First-principles data

Crystal & Symmetry & Case & Theory & Result & experiment \\
\hline
YHBrI & P63mc & +2% uniaxial strain along [0001] & RS-DDH & calculated lowest direct bandgap 4.821 eV & - \\
Ga$_{2}$BN$_{2}$P & Imm2 & under uniaxial strain of -1% in the [001] direction & hybrid DFT (HSE06) & calculated lowest direct bandgap 2.431 eV & - \\
CaSnO$_{3}$ (calcium metastannate) & C2/m & - & evGW0@r2SCAN & calculated lowest direct bandgap 4.557 eV & - \\
Cu$_{2}$InGaSe$_{2}$S$_{2}$ & Fmm2 & under uniaxial strain of -0.75% in the [010] direction & DFT (r2SCAN) & calculated lowest direct bandgap 0.403 eV & Cu2InGaSe2S2 (alloy, I-42d): band gap 1.56 eV (nanostructure, 295 K, optical absorption) \\
B7P2Bi3Sb2 & R3m & - & hybrid DFT (HSE06) & calculated lowest direct bandgap 0.810 eV & - \\
In3AlO6 & P-6m2 & +1.6% uniaxial strain along [11-20] & hybrid DFT (HSE06) & calculated lowest direct bandgap 3.219 eV; elastic strain energy 1.470 meV/atom; uniaxial normal stress (compression negative) 2.480 GPa & - \\
Mg3CdO4 & C2/m & - & DD-r2SCANH & calculated lowest direct bandgap 5.883 eV & - \\
LiZrIrPb & F-43m & on the lattice of LiZrIrSn & hybrid DFT (HSE06) & calculated lowest direct bandgap 2.633 eV & - \\
Ba$_{3}$Sc$_{4}$O$_{9}$ & R3 & constrained to the Ba$_{3}$Y$_{4}$O$_{9}$ lattice & hybrid DFT (HSE06) & calculated lowest direct bandgap 4.894 eV & - \\
hawleyite (cadmium monosulfide) & - & under uniaxial strain of +0.75% in the [111] direction & DFT (r2SCAN) & calculated lowest direct bandgap 1.511 eV & unstrained CdS (sphalerite, F-43m): band gap 2.42 eV (298 K) \\
MgWS$_{4}$ & P2/c & (100) biaxial strain, ε = -1.5% & hybrid DFT (HSE06) & calculated lowest direct bandgap 0.528 eV; elastic strain energy 3.380 meV/atom; mean biaxial stress (tension positive) -1.786 GPa & - \\
wolframite indium orthotantalate & P2/c & - & optB88-vdW & calculated lowest direct bandgap 3.888 eV & - \\